DFT results

Within HSE, Rb2HgSe (Fm-3m) (on the lattice of Cs2HgSe) is found to have a mean nearest-neighbour (NN) spacing of 3.773 Å and an avg. NN distance at the Rb site (8 neighbors) of 3.773 Å.
Mg<sub>3</sub>Cu<sub>2</sub>In (#123) (+1.5% (001) biaxial strain) was studied in PET-MAD-S 1.6 (machine-learned potential) (remark: without LO-TO splitting), where its highest Γ-point phonon frequency equals 288 cm^-1.
MgHgC<sub>4</sub>N<sub>4</sub>S<sub>4</sub> (#82) was studied in GW (G0W0@HSE06), where its calculated minimum direct band gap equals 5.285 eV.
WIn<sub>2</sub>AsO<sub>8</sub> (#65) was studied in GGA-PBEsol, where its heat of formation equals -1.7 eV atom⁻¹.
Hg<sub>7</sub>S<sub>5</sub>Te<sub>2</sub> (#160) was studied in PET-MAD-S 1.6 (machine-learned potential) (remark: without LO-TO splitting), where its highest Γ-point phonon frequency equals 274 cm^-1.
ZnCu<sub>2</sub> (#227) was studied in HSE, where its near-Fermi-level density of states (DOS, window half-width ≈ 0.2 eV) equals 0.309 states/eV per atom.
Within r²SCAN, fluorite-type NiSi<sub>2</sub> (+0.75% (110) biaxial strain) is found to have a near-Fermi-level density of states (DOS, window half-width ≈ 0.2 eV) of 0.274 states/eV per atom, a ⟨v<sub>F</sub>⟩ of 6.616 10⁵ m/s, an E(ε) − E(0) of 1.390 meV per atom and a mean in-plane normal stress in the tension-positive convention of 2.170 GPa.
Within r²SCAN, Ti<sub>2</sub>Pt<sub>3</sub> (#12) is found to have a mass per unit volume of 14.72 g/cm3, a mean nearest-neighbour (NN) spacing of 2.679 Å, a lattice parameter a of 8.741 Å, a b of 3.897 Å, a c of 6.117 Å and a cell angle beta (conventional cell) of 132.5 deg.
Mg<sub>2</sub>In<sub>2</sub>O<sub>5</sub> (#160) was studied in r²SCAN, where its mean atomic volume equals 13 A^3/atom.
Within MACE-MPA-0 (machine-learned potential), hcp Cd (P63/mmc) (-2.25% uniaxial strain along [11-20], other dimensions held) is found to have an E(ε) − E(0) of 2.991 meV per atom and a uniaxial stress (+ tensile, − compressive) of -1.964 GPa.
Na<sub>6</sub>S<sub>2</sub>Se (#139) was studied in DFT-LDA, where its m<sub>e</sub>* equals 0.26 m0.
PdAuIn2 (P4/mmm) (at 10 GPa) was studied in MACE-MPA-0 (machine-learned potential), where its mean atomic volume equals 18 A^3/atom.
Within MS1, NaTl3Br4 (Cmmm) is found to have a heat of formation of -1.1 eV atom⁻¹.
GeSSe (#65) was studied in HSE06+D3(BJ), where its maximum phonon frequency at Γ (simulation cell) equals 444.5 cm^-1.
rhombohedral WS<sub>2</sub> (-2.4% (0001) biaxial strain) was studied in GFN1-xTB (tight binding) (remark: doubtful: it relaxed to a cell whose proportions differ from the given one's by over 8%), where its mean atomic volume equals 16 A^3/atom. In the lab, unstrained WS2 (R3m) shows a volume of 17.74 Å³/atom (diffraction).
Nb<sub>6</sub>CN<sub>5</sub> (#187) was studied in r²SCAN, where its lattice parameter a equals 2.969 Å, its c equals 17.22 Å, its mass per unit volume equals 8.075 g/cm3 and its mean nearest-neighbour (NN) spacing equals 2.223 Å.
TiVW<sub>2</sub>N<sub>4</sub> (#25) was studied in rSCAN, where its near-Fermi-level density of states (DOS, window half-width ≈ 0.2 eV) equals 0.319 states/eV per atom.
HfSc3Ti4P4 (I4mm) was studied in GAM, where its heat of formation equals -0.8 eV atom⁻¹.
Within PET-OMAD-S (machine-learned potential), In<sub>5</sub>Al<sub>2</sub>P<sub>4</sub>As<sub>3</sub> (#160) is found to have a C44 of 25.73 GPa, a polycrystalline Poisson's ratio ν (Hill average) of 0.295, a H<sub>V</sub> (empirical estimate) of 4.523 GPa, a polycrystalline P-wave velocity of 4.715 km s⁻¹, a v<sub>t</sub> (polycrystal) of 2.545 km s⁻¹ and a θ<sub>D</sub>^el of 289.0 K.
TiNbWAl<sub>9</sub> (#42) was studied in GGA-PBEsol (remark: doubtful), where its dimensionless electron–phonon coupling λ<sub>el</sub>-ph equals 0.082 and its electronic mean free path at T = 300 K equals 19.69 nm.
NbPd<sub>2</sub>Cu (#123) was studied in PBEsol+SOC (remark: doubtful: a missing or small moment may come from starting with too little spin, or none), where its magnetic moment per atom equals 0.0 μ_B/atom.
Within GGA-PBEsol, Al5C3N (P63mc) (+1% uniaxial strain along [11-20]) is found to have an E(ε) − E(0) of 0.988 meV per atom and a uniaxial stress (+ tensile, − compressive) of 2.781 GPa.
SnPt<sub>3</sub>Ge<sub>2</sub> (#191) was studied in r²SCAN, where its mass per unit volume equals 12.45 g/cm3, its mean nearest-neighbour (NN) spacing equals 2.602 Å, its lattice parameter a equals 5.925 Å, its c equals 3.727 Å and its avg. NN distance at the Pt site (10 neighbors) equals 2.789 Å.
GeSbTe<sub>3</sub> (#160) (-2.4% [1-100] uniaxial strain, lateral dimensions fixed) was studied in rVV10, where its near-Fermi-level density of states (DOS, window half-width ≈ 0.2 eV) equals 0.576 states/eV per atom, its E(ε) − E(0) equals 3.320 meV per atom and its uniaxial stress (+ tensile, − compressive) equals -1.488 GPa.
Within r²SCAN, Cd3AsClI2 (Pm, #6) is found to have a heat of formation of -0.7 eV atom⁻¹.
Within r²SCAN, CuInTe<sub>2</sub> (#160) is found to have a near-Fermi-level density of states (DOS, window half-width ≈ 0.2 eV) of 0.094 states/eV per atom and an energy per atom referenced to the I-42d structure of 51.10 meV per atom.
Ta2Au (Fmmm) was studied in GGA-PBEsol (remark: without LO-TO splitting), where its highest Γ-point phonon frequency equals 182 cm^-1.
Within r²SCAN+D3(BJ), TiPtS<sub>3</sub>Se (#156) (-0.8% (0001) biaxial strain) is found to have a mean atomic volume of 20 A^3/atom.
VMoIrAu (#47) (cell parameters taken from VMoIrRh) was studied in GGA-PBEsol, where its dimensionless electron–phonon coupling λ<sub>el</sub>-ph equals 0.440 and its electronic mean free path at T = 300 K equals 5.819 nm.
WO<sub>3</sub> (#14) (strained +3.6% in shear between [001] and [010]) was studied in r²SCAN (remark: doubtful: two programs disagree under PBEsol), where its mean nearest-neighbour (NN) spacing equals 1.788 Å and its d<sub>min</sub>(O–first shell) equals 1.751 Å.
Li<sub>3</sub>H<sub>3</sub>ICl<sub>2</sub>Br<sub>3</sub> (#8) was studied in rSCAN (remark: doubtful), where its hole effective mass (harmonic mean over directions) equals 0.986 m0.
Within GGA-PBEsol, palmierite-type Ba<sub>3</sub>V<sub>2</sub>O<sub>8</sub> (-1% (0001) biaxial strain) is found to have a mean atomic volume of 15 A^3/atom. In experiments on unstrained Ba3V2O8 (R-3m), the volume is 15.70 Å³/atom (diffraction).